compound  space group  case  observed  theory  remark  result
BaHfV2O8  P-3m1  Mo substituting for V, 1 in 6  -  PBEsol  doubtful: the moment doesn't fit the electron count, so bands are partly filled on this k-mesh  calculated max. energy gap near E<sub>F</sub> 3.162 eV; calculated energy gap between occupied and unoccupied states 0.000 eV
NiB<sub>2</sub>SiO<sub>6</sub>  R-3  Ni-site Bi (BiNi), 1 in 7  -  r2SCANh  -  calculated max. energy gap near E<sub>F</sub> 4.312 eV; calculated energy gap between occupied and unoccupied states 0.000 eV; total spin magnetic moment of the cell 11 μ_B; largest on-site spin moment 1.655 μ_B
CoPSe  Pca21  As substituting for P, 1 in 8  -  LDA  -  calculated max. energy gap near E<sub>F</sub> 0.744 eV; calculated energy gap between occupied and unoccupied states 0.744 eV
tetragonal ordered RbCl0.75Br0.25  No. 139  K replacing Rb (next to 2 Br and 4 Cl), 1/16 substitution  -  HSE06  -  calculated max. energy gap near E<sub>F</sub> 5.817 eV; calculated energy gap between occupied and unoccupied states 5.817 eV
In<sub>3</sub>AlP<sub>2</sub>As<sub>2</sub>  C2  neutral Al vacancy (VAl), 32-atom cell  -  BEEF-vdW  -  calculated max. energy gap near E<sub>F</sub> 0.612 eV; calculated energy gap between occupied and unoccupied states 0.000 eV
ZnAs<sub>2</sub>  P2<sub>1</sub>/c  Zn-site In (InZn) (site 2 of 2), 1 in 16  undoped ZnAs2 (P21/c): band gap 1.05 eV (a direct gap, at an unstated temperature, from exciton absorption spectra)  r²SCAN  -  calculated max. energy gap near E<sub>F</sub> 0.470 eV; calculated energy gap between occupied and unoccupied states 0.000 eV
W2SeTe3  P-6m2  neutral Se-on-Te antisite (site 2 of 3), 48-atom cell  -  rev-vdW-DF2  -  calculated max. energy gap near E<sub>F</sub> 0.285 eV; calculated energy gap between occupied and unoccupied states 0.285 eV
Sr<sub>3</sub>Sb<sub>2</sub>S<sub>4</sub>Te<sub>2</sub>  R-3m  neutral S vacancy (VS) (next to 3 Sb and 3 Sr), 33-atom cell  -  HSEsol  -  calculated max. energy gap near E<sub>F</sub> 0.645 eV; calculated energy gap between occupied and unoccupied states 0.645 eV
NaAg<sub>2</sub>SbBr<sub>6</sub>  R3  neutral Ag vacancy (VAg) (site 1 of 2), 30-atom cell  -  r2SCAN+D3(BJ)-ATM  -  calculated max. energy gap near E<sub>F</sub> 2.448 eV; calculated energy gap between occupied and unoccupied states 0.000 eV
La3NiAlS7  P63  Bi substituting for Ni, 1 in 4  -  HSE06  not the ground state; doubtful  calculated max. energy gap near E<sub>F</sub> 1.559 eV
CsRb<sub>2</sub>Ag<sub>3</sub>Bi<sub>2</sub>  R-3m  Ag-site Pt (PtAg), 1 in 12  -  r2SCAN+D3(BJ)-ATM  -  calculated max. energy gap near E<sub>F</sub> 0.791 eV; calculated energy gap between occupied and unoccupied states 0.000 eV
InGa2Al2P5  Cm  neutral P vacancy (next to 1 Al, 1 Ga and 2 In), 30-atom cell  -  HSE06  -  calculated max. energy gap near E<sub>F</sub> 1.172 eV; calculated energy gap between occupied and unoccupied states 0.558 eV; total spin magnetic moment of the cell 1 μ_B; largest on-site spin moment 0.209 μ_B
Rb<sub>3</sub>KAg<sub>2</sub>Sb<sub>2</sub>  Pm  K-site Ba (BaK), 1 in 4  -  HSE06  -  calculated max. energy gap near E<sub>F</sub> 1.601 eV; calculated energy gap between occupied and unoccupied states 0.000 eV
trigonal silver fulminate (AgNCO)  R-3  -  -  PBEsol0  -  calculated max. energy gap near E<sub>F</sub> 5.018 eV; calculated energy gap between occupied and unoccupied states 5.018 eV
Pb<sub>4</sub>SnSe<sub>4</sub>Te  Cm  Pb-site Sb (SbPb) (site 2 of 4), 1 in 12  undoped Pb4SnSe4Te (alloy, Fm-3m): band gap 0.14 eV (300 K, handbook value)  HSE06  -  calculated max. energy gap near E<sub>F</sub> 0.565 eV; calculated energy gap between occupied and unoccupied states 0.000 eV
WMo<sub>3</sub>Se<sub>7</sub>Te  Pm  neutral W-on-Mo antisite (WMo) (next to 6 Se), 24-atom cell  -  evGW0@PBEsol  -  calculated max. energy gap near E<sub>F</sub> 1.244 eV; calculated energy gap between occupied and unoccupied states 1.244 eV